Computed values

cubic SrF2, -0.75% biaxial strain in the (110) plane | GGA-PBEsol | density: 4.386 g/cm3 | ⟨d_NN⟩: 2.483 Å | minimum first-shell distance around Sr: 2.483 Å | longest Sr bond length in the first coordination shell: 2.498 Å | strain perpendicular to the (110) plane: 0.657 % [measured: unstrained SrF2 (Fm-3m): density 4.28 g/cm³ (single crystal)]
TiCuAg (P3m1) | GGA-PBEsol | density: 8.137 g/cm3 | ⟨d_NN⟩: 2.679 Å | a-axis lattice constant: 2.771 Å | lattice constant c: 6.728 Å | avg. NN distance at the Ti site (12 neighbors): 2.772 Å
Ti3BPb (Pm-3m) | GGA-PBEsol | density: 7.533 g/cm3 | ⟨d_NN⟩: 2.330 Å | a-axis lattice constant: 4.304 Å | avg. NN distance at the Ti site (2 neighbors): 2.152 Å
NbTaVC3 (I4mm) | GGA-PBEsol | density: 9.630 g/cm3 | ⟨d_NN⟩: 2.125 Å | a-axis lattice constant: 3.084 Å | lattice constant c: 13.08 Å | avg. NN distance at the V site (6 neighbors): 2.168 Å
diamond (C), +2% biaxial strain in the (001) plane | GGA-PBEsol | density: 3.426 g/cm3 | ⟨d_NN⟩: 1.558 Å | minimum first-shell distance around C: 1.558 Å | longest C bond length in the first coordination shell: 1.558 Å | strain perpendicular to the (001) plane: -0.522 % [measured: unstrained C (diamond, Fd-3m): density 3.51 g/cm³ (type IIa)]
MoSiAs (P4/nmm) | r2SCAN meta-GGA | density: 7.169 g/cm3 | ⟨d_NN⟩: 2.561 Å | a-axis lattice constant: 3.461 Å | lattice constant c: 7.694 Å | avg. NN distance at the Mo site (9 neighbors): 2.643 Å
3C-SiC (F-43m), -1% uniaxial strain along [110] | GGA-PBEsol | density: 3.226 g/cm3 | ⟨d_NN⟩: 1.882 Å | minimum first-shell distance around Si: 1.882 Å | longest Si bond length in the first coordination shell: 1.889 Å | mean lateral strain ε_lat: 0.158 % [measured: unstrained SiC (β, zincblende, F-43m): density 3.217 g/cm³ (x-ray)]
SnNb6Sb (Pm-3) | GGA-PBEsol | density: 9.177 g/cm3 | ⟨d_NN⟩: 2.680 Å | a-axis lattice constant: 5.246 Å | mean nearest-neighbour (NN) distance of tin for a coordination number of 12: 2.939 Å | mean nearest-neighbour (NN) distance of antimony for a coordination number of 12: 2.926 Å
B2 ZnAu | GGA-PBEsol | density: 14.29 g/cm3 | ⟨d_NN⟩: 2.706 Å | a-axis lattice constant: 3.124 Å | avg. NN distance at the Au site (8 neighbors): 2.706 Å [measured: a = 3.15 Å (β' cP2)]
ordered Nb0.5Ta0.5Mo (Fm-3m) | GGA-PBEsol | density: 11.86 g/cm3 | ⟨d_NN⟩: 2.767 Å | a-axis lattice constant: 6.390 Å | avg. NN distance at the Ta site (8 neighbors): 2.767 Å
CaGeO3 (R-3c) | GGA-PBEsol | density: 3.760 g/cm3 | ⟨d_NN⟩: 1.834 Å | a-axis lattice constant: 5.538 Å | lattice constant c: 16.03 Å | avg. NN distance at the Ge site (3 neighbors): 1.707 Å [measured: CaGeO3 (perovskite, Pnma): density 5.17 g/cm³]
LiPt2 (Fd-3m) | GGA-PBEsol | density: 13.30 g/cm3 | ⟨d_NN⟩: 2.747 Å | a-axis lattice constant: 7.348 Å | avg. NN distance at the Li site (16 neighbors): 3.080 Å [measured: a = 7.6 Å (diffraction)]
ordered Cs0.5Rb0.5Br (P4/mmm) | GGA-PBEsol | density: 3.604 g/cm3 | ⟨d_NN⟩: 3.518 Å | mean nearest-neighbour (NN) distance of rubidium for a coordination number of 6: 3.519 Å | mean nearest-neighbour (NN) distance of cesium for a coordination number of 6: 3.519 Å
CO2-V | GGA-PBEsol | density: 3.188 g/cm3 | ⟨d_NN⟩: 1.396 Å | a-axis lattice constant: 3.927 Å | lattice constant c: 5.945 Å | avg. NN distance at the C site (4 neighbors): 1.396 Å [measured: CO2 (solid, Pa-3): density 1.627 g/cm³ (143 K)]
Nb2Ta (I4/mmm) | GGA-PBEsol | density: 11.56 g/cm3 | ⟨d_NN⟩: 2.828 Å | a-axis lattice constant: 3.273 Å | lattice constant c: 9.832 Å | avg. NN distance at the Nb site (8 neighbors): 2.832 Å
Ta2ZrB6 (R-3m) | GGA-PBEsol | density: 10.23 g/cm3 | ⟨d_NN⟩: 2.008 Å | a-axis lattice constant: 5.391 Å | lattice constant c: 10.02 Å | mean nearest-neighbour (NN) distance of zirconium for a coordination number of 12: 2.457 Å | mean nearest-neighbour (NN) distance of tantalum for a coordination number of 12: 2.452 Å
AuScC (P63mc) | r2SCAN meta-GGA | density: 9.299 g/cm3 | ⟨d_NN⟩: 2.316 Å | a-axis lattice constant: 3.779 Å | avg. NN distance at the C site (10 neighbors): 2.803 Å
Nb4Fe4SbAs3 (P-43m) | GGA-PBEsol | density: 8.434 g/cm3 | ⟨d_NN⟩: 2.456 Å | a-axis lattice constant: 5.702 Å | mean nearest-neighbour (NN) distance of antimony for a coordination number of 4: 2.509 Å | mean nearest-neighbour (NN) distance of arsenic for a coordination number of 4: 2.456 Å
Mo3Ti2 (R-3m) | GGA-PBEsol | density: 8.308 g/cm3 | ⟨d_NN⟩: 2.659 Å | a-axis lattice constant: 4.396 Å | lattice constant c: 13.74 Å | avg. NN distance at the Ti site (14 neighbors): 2.890 Å
Ge3C (P-4m2) | r2SCAN meta-GGA | density: 5.631 g/cm3 | ⟨d_NN⟩: 2.168 Å | a-axis lattice constant: 3.605 Å | lattice constant c: 5.217 Å | avg. NN distance at the C site (4 neighbors): 2.103 Å
SrB2 (P6/mmm) | r2SCAN meta-GGA | density: 4.327 g/cm3 | ⟨d_NN⟩: 2.248 Å | a-axis lattice constant: 3.309 Å | lattice constant c: 4.422 Å | avg. NN distance at the B site (3 neighbors): 1.910 Å
InZrN2 (P4/mmm) | GGA-PBEsol | density: 7.815 g/cm3 | ⟨d_NN⟩: 2.297 Å | mean nearest-neighbour (NN) distance of zirconium for a coordination number of 6: 2.317 Å | mean nearest-neighbour (NN) distance of indium for a coordination number of 6: 2.317 Å
ordered Al0.75In0.25N (Cm) | GGA-PBEsol | density: 4.493 g/cm3 | ⟨d_NN⟩: 1.920 Å | a-axis lattice constant: 11.78 Å | b: 3.206 Å | lattice constant c: 5.574 Å | lattice parameter β (conventional cell): 117.8 degrees
AlIn2P3 (P-3m1) | GGA-PBEsol | density: 5.132 g/cm3 | ⟨d_NN⟩: 2.626 Å | a-axis lattice constant: 3.766 Å | lattice constant c: 9.209 Å | avg. NN distance at the P site (6 neighbors): 2.664 Å
TaAs (I41md) | GGA-PBEsol | density: 12.43 g/cm3 | ⟨d_NN⟩: 2.597 Å | a-axis lattice constant: 3.432 Å | lattice constant c: 11.60 Å | avg. NN distance at the As site (6 neighbors): 2.604 Å [measured: a = 3.435, c = 11.641 Å (body-centred tetragonal NbAs type, literature crystal structure determination)]
wulfenite (MoPbO4) (I41/a) | GGA-PBEsol | density: 6.917 g/cm3 | ⟨d_NN⟩: 1.915 Å | a-axis lattice constant: 5.429 Å | lattice constant c: 11.96 Å | avg. NN distance at the Pb site (8 neighbors): 2.603 Å [measured: density 6.92 g/cm³ (scheelite), a = 5.43, c = 12.11 Å (wulfenite)]
SnAuCd (P63/mmc) | r2SCAN meta-GGA | density: 10.74 g/cm3 | ⟨d_NN⟩: 2.894 Å | a-axis lattice constant: 5.140 Å | lattice constant c: 5.787 Å | avg. NN distance at the Cd site (14 neighbors): 3.243 Å
ZnMgSSe (R3m) | GGA-PBEsol | density: 3.723 g/cm3 | ⟨d_NN⟩: 2.415 Å | a-axis lattice constant: 3.965 Å | lattice constant c: 19.72 Å | avg. NN distance at the Mg site (4 neighbors): 2.487 Å
PdLuGe (P63mc) | GGA-PBEsol | density: 10.71 g/cm3 | ⟨d_NN⟩: 2.655 Å | a-axis lattice constant: 4.333 Å | lattice constant c: 6.751 Å | avg. NN distance at the Pd site (7 neighbors): 2.749 Å
Al5Ta (P6322) | GGA-PBEsol | density: 5.466 g/cm3 | ⟨d_NN⟩: 2.778 Å | a-axis lattice constant: 4.981 Å | lattice constant c: 8.930 Å | avg. NN distance at the Ta site (12 neighbors): 2.825 Å
NbRh (P4/mmm) | GGA-PBEsol | density: 10.60 g/cm3 | ⟨d_NN⟩: 2.769 Å | a-axis lattice constant: 2.831 Å | lattice constant c: 3.825 Å | avg. NN distance at the Rh site (12 neighbors): 2.790 Å [measured: a = 2.842, c = 3.809 Å (diffraction)]
ordered Ga0.5Al0.5P (R3m) | GGA-PBEsol | density: 3.252 g/cm3 | ⟨d_NN⟩: 2.360 Å | a-axis lattice constant: 3.855 Å | lattice constant c: 18.88 Å | avg. NN distance at the Ga site (4 neighbors): 2.360 Å